Simulation summary

Task: estimate the MACE-MPA-0+D3(BJ) (machine-learned potential) result for the tetragonal AgLi3Cl3Br (1 0 0) surface in #107 (film thickness 10.3 Å).
Answer: E_surf 0.33 J m⁻²

Q: What does PBE give for the hcp Ag (0001) surface in #194 (film thickness 14.5 Å)?
A: The work function φ is 4.42 eV.
In experiments on Ag (Fm-3m), the work function is 4.7 eV (mean of literature values).

Q: What does r2SCAN give for orthorhombic SnZrGe2O8 in #21 (remark: doubtful: it includes the strain energy of another functional's geometry)?
A: The formation energy from the elements is -2.17 eV per atom.

Task: estimate the r2SCAN result for rhombohedral Hf8C5 in #166.
Answer: density of states within about 0.4 eV of the Fermi energy 0.365 states/eV per atom

Q: What does PET-OMat-S+D3(BJ) (machine-learned potential) give for monoclinic VTiHf2O8 in #8?
A: The highest Γ-point phonon frequency of the simulation cell is 863.7 cm-1 and the mixing enthalpy with respect to Cm Ti3VO8 and Cm Hf3VO8 is 21.47 meV per atom.

Q: What does PBE+D3(BJ) give for triclinic Bi2AlGa in #1?
A: The calculated energy of the lowest unoccupied state relative to the highest occupied state is 0.000 eV.

Task: estimate the PBE+D3(BJ)-ATM result for tetragonal GaSb in #119.
Answer: calculated Eg 0.00 eV
When GaSb (ZnS type, F-43m) is measured, the band gap is 0.7 eV (298 K).

Q: What does PBEsol give for the rocksalt PbS (0 0 1) surface (film thickness 14.8 Å)?
A: The ionization energy is 4.31 eV.
As measured, PbS (Fm-3m) has an ionisation energy of 5 eV (photoemission threshold).

Q: What does PBE+D3(BJ) give for a two-dimensional (2D) nanosheet of trigonal InPN2 in #156 (thickness 1 layer)?
A: The formation energy from the elements is 0.34 eV per atom.

Q: What does PBE give for the rhombohedral AlInZnS4 (11-20) surface in #160 (film thickness 9.9 Å)?
A: The calculated smallest direct gap is 1.311 eV.

Q: What does SevenNet-l3i5+D3(BJ) (machine-learned potential) give for zincblende MgO?
A: The volume per atom is 12.0 Å3/atom.
In experiments on MgO (Fm-3m), the volume is 9.35 Å³/atom (300 K, diffraction).

Q: What does LDA give for the orthorhombic Si5CGe4 (1 0 0) surface in #44 (film thickness 7.5 Å)?
A: The work function φ is 4.94 eV.